Ti [Fm3̄m] by PBEsol => atomic volume 16.8 A^3/atom [experiment: Ti (P63/mmc): volume = 17.66 Å³/atom (diffraction)]
Rb3Ag3Bi2 [P-6m2] by r2SCAN => atomic volume 35.9 A^3/atom
rock-salt LuBi [Fm3̄m], +1.6% uniaxial strain along [111], other dimensions held by PBEsol => electronic DOS in a window of about ±0.2 eV centered on the Fermi energy 0.152 states/eV per atom, average electron speed at the Fermi level 7.456 10⁵ m/s, strain energy 1.873 meV atom⁻¹, tension-positive uniaxial stress 1.437 GPa
TiCrN₂ [P4/mmm], -1.2% biaxial strain in the (110) plane by PBEsol => a-axis length 2.930 angstrom, unit-cell parameter c 4.084 angstrom, volumetric mass density 6.058 g/cm^3, average nearest-neighbor distance 2.042 angstrom, distance from nitrogen to the closest atom in its first coordination shell 2.042 angstrom, longest N–neighbour distance in the first coordination sphere 2.090 angstrom
WReS2Se2 [Pm], +4.5% biaxial strain in the (001) plane, other dimensions held by PBE+D3(BJ) (remark: doubtful: the average over energy may be far from the value at the Fermi level itself, and can even change the other way) => electronic DOS in a window of about ±0.4 eV centered on the Fermi energy 0.426 states/eV per atom
SiGe [Cm], at 1 GPa by PBEsol => calculated band-gap energy 0.39 eV [experiment: Si0.5Ge0.5 (alloy, amorphous): optical gap = 1.45 eV (film, hydrogenated a-Si,Ge:H, about 50 at.% Ge, glow discharge, Tauc plot)]
AlB2-type ScB2 [P6/mmm], -1% uniaxial strain along [11-20] by LDA => electronic DOS in a window of about ±0.2 eV centered on the Fermi energy 0.312 states/eV per atom, average electron speed at the Fermi level 5.991 10⁵ m/s
YRu3SnSi [P-6m2], +3.6% biaxial strain in the (0001) plane, other dimensions held by PBE => electronic DOS in a window of about ±0.2 eV centered on the Fermi energy 1.019 states/eV per atom, spin polarisation near the Fermi level -21.29 %, largest single-site spin moment (m_max) 0.253 μ_B, strain energy 41.27 meV atom⁻¹, ⟨σ∥⟩ (tension positive) 9.383 GPa
TiNbS₄ [P6̄m2] by PBE+D3(BJ) => atomic volume 18.5 A^3/atom
Cs₂Pb₂Br₃Cl₃ [R3̄m], +2% biaxial strain in the (0001) plane by SevenNet-0 (machine-learned potential) => strain energy 2.194 meV atom⁻¹, ⟨σ∥⟩ (tension positive) 0.429 GPa
SnGe [Pmna], +1% biaxial strain in the (001) plane by PET-OMAD-S (machine-learned potential) => atomic volume 28.5 A^3/atom
hexagonal La2O3 [P-3m1], -3% biaxial strain in the (0001) plane by PBEsol (remark: without LO-TO splitting) => top zone-centre optical mode 446 cm-1 [experiment: unstrained La2O3 (P-3m1): highest zone-centre phonon = 408 cm⁻¹ (single crystal, Raman spectroscopy)]
Ru₂CoNi [P3m1] by AM05 => electronic DOS in a window of about ±0.2 eV centered on the Fermi energy 1.214 states/eV per atom, average electron speed at the Fermi level 3.054 10⁵ m/s, spin polarisation near the Fermi level -19.47 %, largest single-site spin moment (m_max) 1.430 μ_B
WMo₂ [Fmmm], +1.5% uniaxial strain along [001] by PET-OMat-S (machine-learned potential) => atomic volume 16.0 A^3/atom
CuAu-type InGaP₂, -2% biaxial strain in the (001) plane by PET-OMat-S (machine-learned potential) => strain energy 6.212 meV atom⁻¹, ⟨σ∥⟩ (tension positive) -2.174 GPa
CaTiO₃ [P4mm], on the lattice of PbTiO3 by LDA => effective mass of electrons 0.66 m0
Li₄VO₄ [I4̄] by PBE => magnetic moment 0.11 μ_B/atom
SnS₂, atomically thin sheet, +0.8% uniaxial strain along a shortest lattice vector by HSE06@PBE => calculated direct band gap 2.618 eV
In₄Te₂SeS [Cm] by PET-OMat-S (machine-learned potential) (remark: without LO-TO splitting) => top zone-centre optical mode 275 cm-1
L11 CuPt [R3̄m] by PBE => atomic volume 14.0 A^3/atom
KMo₂S₆ [Fd3̄m] by MACE-MPA-0 (machine-learned potential) => atomic volume 25.3 A^3/atom
orthorhombic tridymite (SiO₂) [C222₁], -1% biaxial strain in the (001) plane by Tersoff (force field) => strain energy 1.386 meV atom⁻¹, ⟨σ∥⟩ (tension positive) -1.413 GPa
Pt3Ni4 [Cm], spins ferromagnetic by PBE => electronic DOS in a window of about ±0.4 eV centered on the Fermi energy 1.466 states/eV per atom, spin polarisation near the Fermi level -50.17 %, largest single-site spin moment (m_max) 0.799 μ_B
CsKPb₂Br₆ [P4/mmm] by PBEsol => atomic volume 40.5 A^3/atom